Simulation summary

DFT (r2SCAN) gives Sc substituting for Ba in cubic BaSnO3 [Pm-3m] (14.3% Sc) a cell length a of 4.150 Å and a change in average atomic volume of 1.346 %.
DFT (r2SCAN) gives a substitutional Ti impurity at the Zr site (site 3 of 4) in HfZr4C2N3 [No. 107] (1 in 20) a cell length a of 3.256 Å, a cell parameter along the c axis of 23.12 Å, a mean dopant-site bond length (CN = 6) of 2.266 Å and a change in average atomic volume of -0.847 %.
DFT (PBEsol) gives a substitutional Cd impurity at the Pd site (5-fold site) in Ba2PtPd3Ga4 [No. 21] (1 in 9) a cell length a of 6.389 Å, a b-axis lattice constant of 6.317 Å, a cell parameter along the c axis of 10.37 Å, a mean dopant-site bond length (CN = 5) of 2.827 Å and a change in average atomic volume of 1.863 %.
r2SCAN+rVV10 predicts that ZrSnPtS6 [No. 8] has a cell length a of 18.28 Å, a b-axis lattice constant of 3.627 Å, a cell parameter along the c axis of 5.832 Å, a density of 5.130 g cm⁻³, a mean nearest-neighbour (NN) spacing of 2.461 Å and a conventional unit-cell parameter β of 90.72 degrees.
DFT (r2SCAN) gives CoPtNi6 [No. 187] a cell length a of 5.035 Å and a cell parameter along the c axis of 4.107 Å.
DFT (r2SCAN) predicts that ZrTa2Al4 [No. 139] has a cell length a of 6.720 Å and a cell parameter along the c axis of 5.398 Å.
DFT (r2SCAN) gives a substitutional Pb impurity at the Sn site in Ga5AlSn [No. 123] (1 in 4) a cell length a of 4.059 Å, a cell parameter along the c axis of 8.449 Å, a mean dopant-site bond length (CN = 8) of 3.045 Å and a change in average atomic volume of 1.177 %.
DFT (r2SCAN) gives a substitutional Cl impurity at the Se site in ordered ScSe0.2S0.8 [No. 166] (1 in 4) a cell length a of 3.709 Å, a cell parameter along the c axis of 45.85 Å, a mean dopant-site bond length (CN = 6) of 2.902 Å and a change in average atomic volume of 0.107 %.
DFT (PBEsol) predicts that a substitutional Nb impurity at the Np site in NpSi2 (neptunium disilicide) [No. 15] (1 in 8) has a cell length a of 5.424 Å, a b-axis lattice constant of 5.419 Å, a cell parameter along the c axis of 7.523 Å, a mean dopant-site bond length (CN = 12) of 2.933 Å and a change in average atomic volume of -2.179 %.
hybrid DFT (HSE06) predicts that BaMgO2 [P4/nmm] has a cell length a of 3.928 Å, a cell parameter along the c axis of 7.792 Å, a density of 5.348 g cm⁻³, a mean nearest-neighbour (NN) spacing of 2.186 Å and a shortest interatomic distance of 2.029 Å.
DFT (r2SCAN) gives a substitutional Ge impurity at the Mn site (5-fold site) in Mn3N2 (manganese(II) nitride) [No. 123] (1 in 24) a cell length a of 2.972 Å, a cell parameter along the c axis of 12.06 Å, a mean dopant-site bond length (CN = 5) of 2.051 Å and a change in average atomic volume of 1.082 %.
hybrid DFT (HSE06) gives monoclinic cobalt metagermanate a cell length a of 9.666 Å, a b-axis lattice constant of 9.072 Å, a cell parameter along the c axis of 5.185 Å, a density of 5.356 g cm⁻³, a mean nearest-neighbour (NN) spacing of 1.802 Å and a conventional unit-cell parameter β of 101.6 degrees. Measurements on it find a = 9.662, b = 8.993, c = 5.17 Å (monoclinic pyroxene, 300 K, powder XRD, on the paper's own axes).
DFT (r2SCAN) predicts that LaYTa2O8 [No. 5] has a cell length a of 7.118 Å, a b-axis lattice constant of 11.21 Å and a cell parameter along the c axis of 5.115 Å.
DFT (PBEsol) predicts that a (100) film of BaCuSF (about 8 Å thick) has a cell length a of 4.035 Å, a b-axis lattice constant of 8.961 Å, a mean nearest-neighbour (NN) spacing of 2.386 Å and a geometric thickness (center to center of the outermost atoms) of 6.609 Å.
DFT (r2SCAN) predicts that a substitutional W impurity at the Ta site in Ba3Ta2O8 [No. 166] (1 in 4) has a cell length a of 6.056 Å, a cell parameter along the c axis of 21.38 Å, a mean dopant-site bond length (CN = 4) of 1.840 Å and a change in average atomic volume of -0.387 %.
DFT (PBEsol) predicts that a substitutional Al impurity at the vanadium site in VOF2 (vanadyl difluoride) [No. 9] (1 in 8) has a cell length a of 9.007 Å, a b-axis lattice constant of 5.263 Å, a cell parameter along the c axis of 5.263 Å, an average distance from the dopant atom to the nearest neighboring atom of 1.824 Å and a change in average atomic volume of -2.094 %.
hybrid DFT (HSE06) gives RbAuC2 [P4/mmm] a cell length a of 4.558 Å, a cell parameter along the c axis of 5.205 Å, a density of 4.705 g cm⁻³, a mean nearest-neighbour (NN) spacing of 1.934 Å and a shortest interatomic distance of 1.235 Å.
DFT (r2SCAN) predicts that Ga6PAs3Sb2 [No. 5] has a cell length a of 5.786 Å, a b-axis lattice constant of 17.35 Å and a cell parameter along the c axis of 5.785 Å.
DFT (r2SCAN) predicts that a substitutional Re impurity at the Co site in β-CoGa (1 in 16) has a cell length a of 2.861 Å, a mean dopant-site bond length (CN = 8) of 2.526 Å and a change in average atomic volume of 1.891 %.
DFT (r2SCAN) predicts that V4MoRh5 [P4/mmm] has a cell length a of 2.715 Å and a cell parameter along the c axis of 18.47 Å.
DFT (r2SCAN) predicts that Fe substituting for Ni (site 2 of 2) in Ni6ZnSn [P-6m2] (1 in 18) has a cell length a of 5.143 Å, a cell parameter along the c axis of 4.138 Å, a mean dopant-site bond length (CN = 12) of 2.561 Å and a change in average atomic volume of 0.745 %.
hybrid DFT (HSE06) predicts that a substitutional Br impurity at the Cl site in CaYO2Cl [No. 12] (1 in 6) has a cell length a of 12.12 Å, a b-axis lattice constant of 3.982 Å, a cell parameter along the c axis of 8.014 Å, an average distance from the dopant atom to the nearest neighboring atom of 2.861 Å and a change in average atomic volume of 0.839 %.
DFT (r2SCAN) gives Mg2Zn4Se5Te [No. 8] a cell length a of 21.43 Å, a b-axis lattice constant of 4.130 Å, a cell parameter along the c axis of 7.140 Å, a density of 4.636 g cm⁻³, a mean nearest-neighbour (NN) spacing of 2.495 Å and a conventional unit-cell parameter β of 109.3 degrees.
DFT (r2SCAN) gives B2 PtAl [No. 221] a cell length a of 3.066 Å, a density of 12.80 g cm⁻³, a mean nearest-neighbour (NN) spacing of 2.655 Å and a shortest interatomic distance of 2.655 Å. Experimentally, PtAl (P213) has a density of 12.8 g/cm³ (X-ray).